{"formula": "rhombohedral MnSnO₃", "sg": "R3c", "xc": "r²SCAN+U", "mean atomic volume [A^3/atom]": 12, "experimental value": "MnSnO3 (R-3): volume = 12.02 Å³/atom (diffraction)"}
{"formula": "monoclinic Zr₂(CN₂)N₂", "sg": "P2₁/c", "xc": "r2SCAN", "bulk elastic modulus [GPa]": 118}
{"formula": "K2PrCl5", "sg": "Pnma", "case": "(001) surface", "xc": "r²SCAN+rVV10", "surface energy per unit area [J/m2]": 0.3}
{"formula": "orthorhombic NbIrCu", "sg": "Pnma", "xc": "r2SCAN", "formation energy [eV atom⁻¹]": -0.3}
{"formula": "monoclinic Ni₃VO₅", "sg": "C2/m", "xc": "r²SCAN+U", "theoretical density [g/cm^3]": 5.70, "signed distance to the hull of all other phases (positive above) [meV atom⁻¹]": 21}
{"formula": "CaMn4C4", "sg": "I4/m", "xc": "r2SCAN", "modulus of rigidity [GPa]": 79, "E [GPa]": 200}
{"formula": "Bi2Cu2O5", "sg": "Iba2", "xc": "r²SCAN+rVV10", "theoretical density [g/cm^3]": 8.71, "signed distance to the hull of all other phases (positive above) [meV atom⁻¹]": 40, "crystal binding energy relative to isolated atoms [eV atom⁻¹]": 4.15}
{"formula": "InMoO3", "sg": "P-1", "xc": "r²SCAN+U", "modulus of rigidity [GPa]": 45, "E [GPa]": 122}
{"formula": "AsF5", "sg": "R32", "xc": "r²SCAN+rVV10", "modulus of rigidity [GPa]": 5, "E [GPa]": 14}
{"formula": "triclinic Y₂Co(SO₄)₂(TeO₃)₂", "sg": "P1̄", "xc": "r²SCAN+U", "mean atomic volume [A^3/atom]": 14}
{"formula": "monoclinic Mg₆Ni₃Fe₂O₁₂", "sg": "C2", "case": "element: Fe", "xc": "PBEsol+U+V", "average U value from linear response theory [eV]": 5.65, "mean extended Hubbard parameter V for metal–ligand pairs (linear response) [eV]": 0.86, "d character of the VBM (PBEsol+U+V) [%]": 13}
{"formula": "orthorhombic ScRe₂CoB₃(130)", "sg": "Cmcm", "xc": "r2SCAN", "surface energy per unit area [J/m2]": 2.4}
{"formula": "trigonal SrCa₂O₃", "sg": "P3̄m1", "xc": "r2SCAN", "bulk elastic modulus [GPa]": 108}
{"formula": "trigonal YIn₂N₃", "sg": "P3m1", "xc": "r2SCAN", "theoretical density [g/cm^3]": 6.52, "signed distance to the hull of all other phases (positive above) [meV atom⁻¹]": 28, "crystal binding energy relative to isolated atoms [eV atom⁻¹]": 4.57, "electronic density of states at the Fermi level N(E_F) [per eV per atom]": 0.10}
{"formula": "monoclinic LiSc₂VN₄", "sg": "P2₁/c", "case": "treated as non-magnetic", "xc": "r2SCAN", "mean atomic volume [A^3/atom]": 10}
{"formula": "rhombohedral Li₆LaAs₃", "sg": "R3m", "xc": "r²SCANh", "formation energy [eV atom⁻¹]": -1.0}
{"formula": "monoclinic ZnGaPO", "sg": "P2₁", "xc": "r²SCAN+rVV10", "theoretical density [g/cm^3]": 4.75, "signed distance to the hull of all other phases (positive above) [meV atom⁻¹]": 61, "crystal binding energy relative to isolated atoms [eV atom⁻¹]": 3.83}
{"formula": "rhombohedral MgThN₂", "sg": "R3̄m", "xc": "r2SCAN", "magnetic moment per atom [Bohr magnetons per atom]": 0.0}
{"formula": "orthorhombic ZrMnGe", "sg": "Pnma", "xc": "r2SCAN", "mean atomic volume [A^3/atom]": 17}
{"formula": "cubic TiMnOsAl", "sg": "F4̄3m", "xc": "r²SCAN+rVV10", "modulus of rigidity [GPa]": 57, "E [GPa]": 153}
{"formula": "CoMn3O4", "sg": "Amm2", "xc": "r²SCAN+U", "mean atomic volume [A^3/atom]": 14}
{"formula": "BaMgTiTe4", "sg": "I-4", "xc": "r2SCAN", "theoretical density [g/cm^3]": 4.52, "signed distance to the hull of all other phases (positive above) [meV atom⁻¹]": 127, "crystal binding energy relative to isolated atoms [eV atom⁻¹]": 3.64}
{"formula": "MgCN2", "sg": "I-42d", "xc": "r2SCAN", "formation energy [eV atom⁻¹]": -0.2, "experimental value": "MgCN2 (R-3m): formation enthalpy = -61 kcal/mol (298 K)"}
{"formula": "BaIn2Ge2As2", "sg": "P-3m1", "xc": "r²SCAN+rVV10", "formation energy [eV atom⁻¹]": -0.5}
{"formula": "OsO3", "sg": "P21/c", "xc": "r²SCAN+rVV10", "formation energy [eV atom⁻¹]": -1.0}
{"formula": "rhombohedral Mn₄Co", "sg": "R3̄m", "xc": "r2SCAN", "theoretical density [g/cm^3]": 6.96, "signed distance to the hull of all other phases (positive above) [meV atom⁻¹]": 62, "crystal binding energy relative to isolated atoms [eV atom⁻¹]": 3.60, "electronic density of states at the Fermi level N(E_F) [per eV per atom]": 0.78}
{"formula": "hexagonal ScAl₂N₃", "sg": "P6₃/mmc", "xc": "r2SCAN", "theoretical density [g/cm^3]": 4.16, "signed distance to the hull of all other phases (positive above) [meV atom⁻¹]": 271, "crystal binding energy relative to isolated atoms [eV atom⁻¹]": 5.81}
{"formula": "orthorhombic LaCoB₄(211)", "sg": "Pbam", "xc": "r2SCAN", "electron work function [eV]": 3.1}
{"formula": "MnFeF5", "sg": "Pmma", "xc": "r²SCAN+U", "modulus of rigidity [GPa]": 34, "E [GPa]": 91}
{"formula": "triclinic Li₁₀Fe₆V(PO₄)₈", "sg": "P1", "xc": "r²SCAN+U", "mean atomic volume [A^3/atom]": 10}
{"formula": "trigonal SnGeC", "sg": "P3̄m1", "xc": "r2SCAN", "theoretical density [g/cm^3]": 5.02, "signed distance to the hull of all other phases (positive above) [meV atom⁻¹]": 185, "crystal binding energy relative to isolated atoms [eV atom⁻¹]": 4.73, "electronic density of states at the Fermi level N(E_F) [per eV per atom]": 0.18}
{"formula": "Rh2Si3Bi", "sg": "P2/m", "xc": "r2SCAN", "magnetic moment per atom [Bohr magnetons per atom]": 0.0}